{"formula": "Sr4CuAuAs2", "sg": "P4/mmm", "xc": "DFT-HSE06", "formation energy [eV/atom]": -0.8}
{"formula": "trigonal Se", "sg": "P3₁21", "xc": "HSE06+D3", "remark": "doubtful: two programs disagree under rev-vdW-DF2", "lattice constant a [Å]": 4.580, "measured": "a = 4.364, c = 4.959 Å (trigonal (A8))"}
{"formula": "C20H13Br2Sb", "sg": "P-1", "xc": "PET-OMat-S+D3(BJ) (machine-learned potential)", "remark": "doubtful: it relaxed to a cell whose proportions differ from the given one's by over 8%", "bulk modulus [GPa]": 11}
{"formula": "C₄H₁₁NO₂Te", "sg": "Pmn2₁", "case": "external pressure of 1.5 GPa", "xc": "r²SCAN+D3(BJ)", "longest distance from H to its first shell of neighbours [Å]": 1.095, "change in volume [%]": -9.851}
{"formula": "TaNbCo5Ni", "sg": "P4/mmm", "xc": "DFT-HSE06", "computed band gap [eV]": 0.0}
{"formula": "Ruddlesden-Popper Ba₄Zr₃S₁₀", "sg": "I4/mmm", "case": "uniaxial strain ε = -1.5% along [110]", "xc": "PBE0", "computed smallest direct gap [eV]": 2.148, "energy relative to the unstrained cell [meV/atom]": 1.654, "uniaxial stress, positive in tension [GPa]": -1.348}
{"formula": "GeF4", "sg": "C2/c", "xc": "vdW-DF-cx", "volume [Å³/atom]": 15, "measured": "GeF4 (I-43m): volume 16.50 Å³/atom (diffraction)"}
{"formula": "La2Ga4Si4ON", "sg": "P4/mmm", "xc": "DFT-PBEsol", "density of states within about 0.4 eV of the Fermi level [states/eV per atom]": 0.467}
{"formula": "Sc₄Ag₂CuAl", "sg": "R3̄m", "xc": "PET-OMat-S (machine-learned potential)", "formation energy [eV/atom]": -0.3}
{"formula": "InBi2Se4", "sg": "Pbam", "xc": "DFT-HSE06", "computed band gap [eV]": 0.0}
{"formula": "ZrTaPt₈", "sg": "Cmmm", "xc": "SCAN", "remark": "doubtful: it includes the strain energy of another functional's geometry", "formation energy [eV/atom]": -0.4}
{"formula": "Cd₆TiO₈", "sg": "Fm3̄m", "xc": "DFT-PBEsol", "volume [Å³/atom]": 13}
{"formula": "YBrClI", "sg": "P1̄", "case": "uniaxial strain ε = +0.5% along [010]", "xc": "HSE06+D3(BJ)", "computed band gap [eV]": 3.6}
{"formula": "LiNbO3-type MgTiO3", "sg": "R3c", "case": "+2.25% uniaxial strain along [1-100], other dimensions held", "xc": "HSE06+BSE", "binding energy of the lowest direct exciton [eV]": 0.924, "energy of the lowest bright exciton [eV]": 4.452, "refractive index at 589 nm with excitons": 2.287, "measured": "unstrained MgTiO3 (geikielite (hexagonal), R-3): refractive index 2.19 (mean index)"}
{"formula": "Ti7Ni6", "sg": "R-3m", "case": "+1.5% biaxial strain in the (0001) plane, other dimensions held", "xc": "DFT-HSE06", "density of states within about 0.4 eV of the Fermi level [states/eV per atom]": 0.840, "energy relative to the unstrained cell [meV/atom]": 6.890, "mean in-plane stress, positive in tension [GPa]": 5.303}
{"formula": "K₂Mg₂SbBi", "sg": "I4̄m2", "xc": "DFT-HSE06", "energy relative to the P4mm order [meV/atom]": -0.353}